Simulation summary

According to r2SCAN0, Ti2GeC MAX phase has a unit-cell edge length a of 3.049 Å and a lattice parameter c of 12.924 Å. As measured, it has a = 3.078 Å (powder).

According to HSE06 hybrid DFT, Na2MnGe2Se6 in I4/mcm has a unit-cell edge length a of 8.060 Å and a lattice parameter c of 19.164 Å. Experiment gives it a = 7.772, c = 19.077 Å (153 K, diffraction).